{"formula": "2H-SiC", "sg": "P63mc", "case": "+3% biaxial strain in the (10-10) plane", "xc": "GGA-PBEsol", "mean atomic volume [Å³/atom]": 10.9, "experimental value": "unstrained SiC (P63mc): volume 10.34 Å³/atom (diffraction)"}
{"formula": "LaYO3", "sg": "P-6m2", "xc": "GGA-PBEsol", "remark": "without LO-TO splitting", "ω_max(Γ) [cm^-1]": 609}
{"formula": "CdZnSe2", "sg": "P-4m2", "xc": "HSE", "calculated E_g [eV]": 1.54, "experimental value": "CdZnSe2 (alloy, F-43m): band gap 2.1 eV (experimental value quoted from Adachi's 2009 compilation)"}
{"formula": "Al2PN", "sg": "P-4m2", "xc": "LAK", "remark": "doubtful: it includes the strain energy of another functional's geometry", "ΔH_mix relative to AlP (F-43m) and AlN (F-43m) [meV per atom]": 331.4}